Calculated properties

r2SCAN+rVV10 gives Bi2Ca4N [I4/mmm] a volume per atom of 26.6 Å3/atom.
r2SCAN+rVV10 predicts that Sn2Ba2Sb2P [C2/m] has a volume per atom of 32.9 Å3/atom.
DFT-r2SCAN gives Ca2SrBa9 [P4/mmm] a volume per atom of 62.2 Å3/atom.
DFT-r2SCAN gives GaZn3Ca2 [Cm] a volume per atom of 20.7 Å3/atom.
r2SCAN+rVV10 predicts that VTi3Te6 [R-3] has a volume per atom of 25.4 Å3/atom.
As measured, Ca3SiO4Cl2 (P21/c) has a volume of 17.10 Å³/atom (diffraction). DFT-r2SCAN gives Ca3SiO4Cl2 [P2_1/c] a volume per atom of 16.4 Å3/atom.
DFT-r2SCAN predicts that Ti2Te [Pnnm] has a volume per atom of 19.3 Å3/atom.
r2SCAN+rVV10 gives NaCs3Sb2 [C2/c] a volume per atom of 42.4 Å3/atom.
r2SCAN+rVV10 gives C7H7IO3 [P2_1/c] a volume per atom of 10.3 Å3/atom.
r2SCAN+rVV10 gives ReTlOBr4 [C2/m] a volume per atom of 25.8 Å3/atom.
DFT-r2SCAN predicts that HfCu4Zn5 [P4/mmm] has a volume per atom of 13.5 Å3/atom.
DFT-r2SCAN gives Cr4AlCoS8 [F-43m] a volume per atom of 17.5 Å3/atom.